the Ti-Nb-Ru compound TiNbRu2 (Fm-3m) was studied in r2SCAN+rVV10, where its calculated band gap equals 0.00 eV.
Within DFT (PBE), BaSnTi2O6 (Amm2) is found to have a calculated band gap of 2.03 eV.
VNbS4 (vanadium niobium sulfide) (P-6m2) ((0001) biaxial strain, ε = -1.2%) was studied in HSEsol, where its calculated band gap equals 0.00 eV.
TiSi (titanium silicide) (Cmmm) ((010) biaxial strain, ε = +1.6%) was studied in DFT (PBEsol), where its calculated band gap equals 0.00 eV. Experimentally, unstrained TiSi (Pnma) has a band gap of 0 eV (metallic, no gap).
Ta2O5 (tantalum oxide) (Cmmm) (under uniaxial strain of -3% in the [100] direction) was studied in PW91, where its calculated band gap equals 2.17 eV. In experiments on unstrained Ta2O5 (Amm2), the band gap is 4.0 eV (powder, diffuse reflectance).
Zn2Hg2S3Se (P3m1) was studied in GW (G₀W₀@PBEsol), where its calculated band gap equals 0.74 eV.
w-BN was studied in HSE06 hybrid DFT, where its calculated band gap equals 6.53 eV. In experiments on BN (hexagonal, P63/mmc), the band gap is 5.8 eV (298 K).
Pb3SnTi2O9 (P4/mmm) was studied in RPBE, where its calculated band gap equals 1.79 eV.